## La4Zn4Al3In (Pm)
PET-OMat-S (machine-learned potential) results
atomic volume: 24 Å³ per atom

## S2Ti (C2/m, no. 12)
GFN1-xTB (tight binding) results
atomic volume: 21 Å³ per atom
lab value: S2Ti (P-3m1): volume 19.14 Å³/atom (diffraction)

## C10H7Sb3 (P-1, no. 2)
rVV10 results
atomic volume: 15 Å³ per atom

## AsPdYb (P-62m, no. 189), external pressure of 6 GPa
r2SCAN results
atomic volume: 18 Å³ per atom

## Co2Si2Ta (I4/mmm, no. 139), biaxial ε_∥ = -1.2%, (100) plane
PBEsol results
atomic volume: 12 Å³ per atom

## RuPd2NiSi4 (Pm)
PBEsol results
atomic volume: 14 Å³ per atom

## ordered InP0.5As0.25Sb0.25 (P3m1, no. 156)
r2SCAN+D3(BJ) results
atomic volume: 28 Å³ per atom

## Cd2Mg3O6Zn (P3m1, no. 156)
MACE-MPA-0+D3(BJ) (machine-learned potential) results
atomic volume: 13 Å³ per atom

## ordered In0.25Ga0.375Al0.375As (P3m1, no. 156), biaxial ε_∥ = -2.4%, (10-10) plane
HSE06 results
atomic volume: 23 Å³ per atom

## D022 Al3Nb (I4/mmm, no. 139)
LAK results
atomic volume: 16 Å³ per atom

## Al2As4Bi3Ga5 (R3m, no. 160)
PET-OMAD-S (machine-learned potential) results
atomic volume: 26 Å³ per atom

## AlCo2Ta (P4/mmm, no. 123)
rSCAN results
atomic volume: 13 Å³ per atom

## GeIrRu3Si2Zr2 (Amm2, no. 38)
BEEF-vdW results
atomic volume: 16 Å³ per atom

## CdGa4S7 (C2/c)
PBEsol results
atomic volume: 22 Å³ per atom

## FeLaO3 (Imma, no. 74), biaxial ε_∥ = +0.8%, (001) plane
HSE06 results
atomic volume: 12 Å³ per atom
lab value: unstrained FeLaO3 (Pnma): volume 12.11 Å³/atom (diffraction)

## Al3Zn2 (P-3m1, no. 164)
HSE06 results
atomic volume: 18 Å³ per atom

## MgZnSi2P4O16 (C2/m)
SevenNet-0 (machine-learned potential) results
atomic volume: 11 Å³ per atom

## La2O4Pb (Fd-3m, no. 227)
HSE06 results
atomic volume: 20 Å³ per atom

## B2Fe2Mg (I4/mmm, no. 139)
HSE06 results
remark: not the ground state; doubtful
atomic volume: 11 Å³ per atom

## ordered Cd0.75Zn0.25Se0.5Te0.5 (R3m, no. 160)
PBEsol results
atomic volume: 30 Å³ per atom

## Ca3Ga4Si2 (C2/m, no. 12)
PBEsol results
atomic volume: 22 Å³ per atom

## NdS3 (Cmcm, no. 63)
BEEF-vdW results
atomic volume: 22 Å³ per atom

## B2CuO6Si (R-3, no. 148)
r2SCAN results
atomic volume: 8 Å³ per atom

## CH4N2O (P4/nmm, no. 129)
rev-vdW-DF2 results
atomic volume: 9 Å³ per atom